Calculated properties

(11-20) CuZn surface (R-3m), 7.9 Å thick by DFT-PBEsol (remark: doubtful) -> mean density of states in a window of roughly ±0.2 eV centred on EF 0.294 states/eV per atom
CrFeSeTe (P3m1), (11-20) surface, 7.7 Å film by DFT-PBEsol -> electron work function 4.53 eV
Sb2SSeTe (R3m), neutral Se vacancy, 35-atom host supercell by PBE+D3(BJ) -> average outward breathing displacement of the defect's nearest neighbours -0.173 angstrom, maximum atomic displacement in the host lattice 0.327 angstrom
Sb4Se3Te3 (C2/m), (010) surface, 8.3 Å film by r²SCAN+D3(BJ) (remark: doubtful: it includes the strain energy of another functional's geometry) -> surface energy σ 0.34 J/m2
VCr2Ta3C6 (P3) by DFT-PBE -> average volume per atom 10.8 Å³ per atom
AgInS2 (Pna21) by PET-MAD-S 1.6+D3(BJ) (machine-learned potential) -> average volume per atom 24.2 Å³ per atom [lab value: volume 24.22 Å³/atom (diffraction)]
Ni7PtGeSi3 (Pm) by PET-OMat-S (machine-learned potential) -> incompressibility 167 GPa
(110) zincblende Si0.5Ge0.5 surface (F-43m), d_slab = 5.9 Å, hydrogen termination by DFT (LDA) -> CBM depth below vacuum 3.39 eV
ordered Hf0.5Zr0.5S1.5Se0.5 (P3m1), I incorporated on the S sublattice (site 1 of 3), on 1 of 12 sublattice sites by DFT-r2SCAN (remark: doubtful: the moment doesn't fit the electron count, so bands are partly filled on this k-mesh) -> total spin moment per cell 0.556 μB, highest spin magnetic moment among all atomic sites 0.098 μB
ordered Sc0.25In0.25Al0.5N (I-4), Cd incorporated on the Al sublattice (site 1 of 2), 12.5% Cd doping, -1% biaxial strain in the (001) plane by DFT-PBEsol -> total spin moment per cell 0.998 μB, highest spin magnetic moment among all atomic sites 0.126 μB
GeSi2 (P3m1) by PET-MAD-S 1.6 (machine-learned potential) -> formation energy from the elements 0.00 eV per atom
TiO2, (100)-oriented slab, ~14 Å thick, outermost O replaced by S by DFT-PBEsol -> mean nearest-neighbour (NN) spacing 1.959 angstrom, thickness excluding van der Waals radii 14.53 angstrom, distance from a substituent to the closest unsubstituted atom of the slab 2.318 angstrom